Computed values

rhombohedral intermetallic Pt4Cu (R-3m, No. 166); PET-OMat-S (machine-learned potential); volume 14.9 A^3/atom
In5N2P2Sb (I-4m2); PET-OMAD-S (machine-learned potential); volume 22.5 A^3/atom
trigonal KNaAsH (P3m1, No. 156); BLYP; volume 26.7 A^3/atom
orthorhombic intermetallic NbRhNi (Amm2, No. 38); PET-OMat-S (machine-learned potential); volume 14.4 A^3/atom
orthorhombic intermetallic Ca2Sr6NiPd (Amm2, No. 38); DFT-PBEsol; volume 40.5 A^3/atom
monoclinic MgAsTe2Br (C2/m, No. 12); MACE-MPA-0 (machine-learned potential); volume 33.1 A^3/atom
tetragonal intermetallic Sc8Ru2ZnCu (I4/mmm, No. 139); DFT-PBEsol; volume 19.4 A^3/atom
LaPd2GaGe (P4/nmm); PET-OMat-S (machine-learned potential); volume 19.8 A^3/atom
orthorhombic CsRbF4 (cesium rubidium fluoride) (Cmmm, No. 65); HISS+SOC; volume 20.1 A^3/atom
Hf3Ru4In (C2/m); hybrid DFT (HSE06); volume 16.6 A^3/atom
monoclinic YGaCO (C2/m, No. 12); DFT (r2SCAN); volume 13.7 A^3/atom
Ga2Al2PAs3 (Pmm2); DFT (r2SCAN); volume 22.2 A^3/atom
tetragonal intermetallic VCr2Co5 (I4/mmm, No. 139); DFT-PBEsol; volume 10.5 A^3/atom
Mn2AlB2 MAB phase (Cmmm); SevenNet-l3i5 (machine-learned potential); volume 9.1 A^3/atom; vs measured: volume 9.35 Å³/atom (diffraction)
MgScRhPd (F-43m); r2SCAN+SOC; volume 16.1 A^3/atom
cubic Cu3InTiSe4 (copper indium titanium selenide) (P-43m, No. 215); rMS-RPBEl; volume 24.7 A^3/atom
Hf2IrAl8 (P4/mmm); PET-OMat-S (machine-learned potential); volume 17.1 A^3/atom
Ba6Zn6Ge3SnSi2 (P-62m); PET-MAD-S 1.6 (machine-learned potential); volume 27.9 A^3/atom
DyAgCu4 (I-4m2); DFT (r2SCAN); volume 14.9 A^3/atom
CdSnAsP (I212121); SevenNet-0 (machine-learned potential); volume 27.6 A^3/atom
monoclinic Bi5SbTe4S5 (Cm, No. 8); MACE-MPA-0+D3(BJ) (machine-learned potential); volume 29.3 A^3/atom
orthorhombic LaZn3Si (lanthanum zinc silicide) (Fmm2, No. 42); N12; volume 18.2 A^3/atom
tetragonal intermetallic MgScPt6 (P4/mmm, No. 123); DFT-PBEsol; volume 15.2 A^3/atom
Ca2Pb4TeSe3S2 (Pmm2); DFT-PBEsol; volume 27.6 A^3/atom
tetragonal La4PS3 (I4/mmm, No. 139); DFT (r2SCAN); volume 26.1 A^3/atom
hexagonal intermetallic Zr3CoNi2Al3 (P-62m, No. 189); PET-OMat-S (machine-learned potential); volume 15.9 A^3/atom
tetragonal NaLaTiO4 (sodium lanthanum titanium oxide) (P4/nmm, No. 129); DFT (r2SCAN); volume 13.2 A^3/atom
tetragonal SnPbTi2O6 (tin lead titanium oxide) (I4mm, No. 107); PET-MAD-S 1.6+D3(BJ) (machine-learned potential); volume 12.9 A^3/atom
orthorhombic Al5AsSe4 (Immm, No. 71); DFT-PBEsol; volume 19.2 A^3/atom
YRu2CP (Cmcm); SevenNet-l3i5 (machine-learned potential); volume 14.8 A^3/atom
hexagonal intermetallic Hf3Pd2Al3 (P-62m, No. 189); PET-OMAD-S (machine-learned potential); volume 17.9 A^3/atom
monoclinic SrHOBr (C2/m, No. 12); MACE-MPA-0+D3(BJ) (machine-learned potential); volume 20.6 A^3/atom